Computed values

crystal; space group; method; result; experimental value
Na4LiBi5; P4/mmm; r2SCAN+rVV10; "ε2^inter(3 eV) 1.5; ε2^inter(5 eV) 3.9"; -
La2MgTiO6 (lanthanum magnesium titanate); P21/c; r²SCAN; volume 12.2 Å^3/atom; volume 12.10 Å³/atom (diffraction)
Zr3AuZn3; Imm2; r²SCAN; "magnetization 0.13 T; DOS spin polarization at EF -11 %"; -
V3Al; Pm-3n; r²SCAN; "Re εr at 633 nm wavelength 4.2; absorptive part ε2 of the complex permittivity for 633 nm light 27"; -
K3Na8Fe(NO3)2(SO4)6·6H2O; R-3; r2SCAN+U+rVV10; total magnetic moment per atom 0.07 μB/atom; -
YbFe2Ge2; I4/mmm; r²SCAN; "Yb 5d electron count per atom (filled states) 2.1; occupied Yb 5d band centre relative to EF -4.00 eV; Yb 4f electron count per atom (filled states) 13.7; occupied Yb 4f band centre relative to EF -0.35 eV; Fe 3d electron count per atom (filled states) 6.7; occupied Fe 3d band centre relative to EF -2.71 eV"; -
Rb2TlAgCl4; Cmcm; r2SCAN+rVV10; theoretical minimum direct band gap with spin-orbit coupling 3.32 eV; -
ordered AgBSe0.5S1.5; C2; r²SCAN; "main component Vzz of the EFG tensor at Se -25.6 ×10²¹ V/m²; electric field gradient asymmetry η at the selenium nucleus 0.92"; -
Al2(SeO4)3 (aluminum selenate); R-3; r²SCAN; "main component Vzz of the EFG tensor at Se 3.56 ×10²¹ V/m²; electric field gradient asymmetry η at the selenium nucleus 0.67"; -
Y6GeC2S3; C2/m; r²SCAN; "ε2^inter(0.5 eV) 6.7; ε2^inter(0.75 eV) 10; ε2^inter(1 eV) 9.4; ε2^inter(1.25 eV) 8.5; ε2^inter(1.5 eV) 8.6; ε2^inter(2 eV) 8.2"; -
Ce2PbAt2; P-3m1; r2SCAN+rVV10; "main component Vzz of the EFG tensor at Pb -0.40 ×10²¹ V/m²; electric field gradient asymmetry η at the lead nucleus 0.37; main component Vzz of the EFG tensor at At -0.74 ×10²¹ V/m²; electric field gradient asymmetry η at the astatine nucleus 0.03"; -
Li2Hf(OH)6; R-3; r2SCAN+rVV10 shifted to the HSE06 gap; "direct optical absorption onset E_onset at 1 μm⁻¹ 7.29 eV; theoretical absorption onset relative to the band gap 0.01 eV; direct optical absorption onset E_onset at 10 μm⁻¹ 7.83 eV; direct-transition absorption coefficient α(589 nm) 0.00 per μm; maximum theoretical PV efficiency for a 0.5-micrometer-thick absorber (direct absorption only) 0.0 %"; -
CaRhAs2; I4/mmm; r²SCAN; "optical absorption per unit volume of a small spherical particle in water between 400 and 700 nm 21 μm²/μm³; optical absorption per unit volume of a small spherical particle in water between 700 and 1350 nm 4.3 μm²/μm³"; -
WIr; P4/mmm; r²SCAN; ΔEf -0.29 eV per atom; -
ZnSb2F8; C2/m; r2SCAN+rVV10 shifted to the HSE06 gap; "index of refraction at 589 nm for light polarized 5° from the c-axis 1.66; n(589 nm) nearly ⊥ bc 1.74; RI at 589 nm (along b) 1.74"; -
C3H2K2O5; P21/c; r2SCAN+rVV10; "mean Bader basin volume V_Bader of K 19.1 Å³; mean Bader basin volume V_Bader of H 4.1 Å³; mean Bader basin volume V_Bader of C 5.4 Å³; mean Bader basin volume V_Bader of O 17.1 Å³"; -
SrIrGaAl3; Pmma; r²SCAN; "mean Bader basin volume V_Bader of Sr 19.0 Å³; mean Bader basin volume V_Bader of Ir 37.8 Å³; mean Bader basin volume V_Bader of Ga 21.1 Å³; mean Bader basin volume V_Bader of Al 13.5 Å³"; -
K2MnSnBr6; R-3; HSE06; theoretical Eg 3.25 eV; -
Ta3O2; Aem2; r²SCAN; "CIE 1976 lightness 76; colour parameter a* 0.00; CIELAB yellow-blue coordinate b* 5; CIELAB chroma 5"; -
Mg2MoPd9; P4/mmm; r²SCAN; "ε2^inter(3 eV) 17; ε2^inter(5 eV) 5.6"; -
Pd14Te; P-1; r²SCAN; net spin magnetisation including spin-orbit coupling 2.97 μB per formula unit; -
PrCu4Al8; I4/mmm; r²SCAN; "ε2^inter(3 eV) 21; ε2^inter(5 eV) 6.9"; -
C18H10F2N2O4; P-1; r2SCAN+rVV10; "C 2p electron count per atom (filled states) 2.5; band center ε_2p − E_VBM of occupied C states -5.50 eV; H 1s electron count per atom (filled states) 0.6; band center ε_1s − E_VBM of occupied H states -6.25 eV; O 2p electron count per atom (filled states) 4.6; band center ε_2p − E_VBM of occupied O states -4.50 eV"; -
Y2Pt4AuGa3; P-4m2; r²SCAN; "Ga 4s electron count per atom (filled states) 1.2; occupied Ga 4s band centre relative to EF -7.09 eV; Ga 4p electron count per atom (filled states) 2.3; occupied Ga 4p band centre relative to EF -3.73 eV"; -
BaSrSn; F-43m; r²SCAN; me* 0.97 m_0; -
La6Ir2Pt; P-31m; r²SCAN; resistivity–mean free path product along the worst axis 28.7 ×10⁻¹⁶ Ω m²; -
ordered LaBr0.5Cl2.5; Pm; r2SCAN+rVV10 shifted to the HSE06 gap; "static refractive index n(0) 1.91; electronic dielectric constant 3.63; refractive index at 589 nm 1.94; birefringence in the long-wavelength limit 0.044; double refraction for 589 nm light 0.048; Abbe number 36"; -
GdScO3 (gadolinium scandate); R-3; r²SCAN; "distance to the convex hull 73 meV/atom; atomisation energy per atom 7.04 eV per atom; mass per unit volume 6.22 g/cm³"; GdScO3 (perovskite, Pnma): density 6.638 g/cm³ (from unit-cell volume)
Ta14WIr; Cmmm; r²SCAN; "Ta 5d projected DOS at the Fermi level (states/eV per Ta atom) 0.79; W 5d projected DOS at the Fermi level (states/eV per W atom) 0.50; Ir 5d projected DOS at the Fermi level (states/eV per Ir atom) 0.28"; -
vacancy-ordered double perovskite cesium tellurium chloride; Fm-3m; r2SCAN+rVV10; ΔEf -1.61 eV per atom; -
Ce3GaBr3; Pm-3m; r2SCAN+rVV10; maximum local spin magnetic moment μ_spin within a sphere 1.09 Bohr magnetons; -
Zr5TaN6; C2/m; r²SCAN; "mean Bader basin volume V_Bader of Zr 11.3 Å³; mean Bader basin volume V_Bader of Ta 11.8 Å³; mean Bader basin volume V_Bader of N 12.1 Å³"; -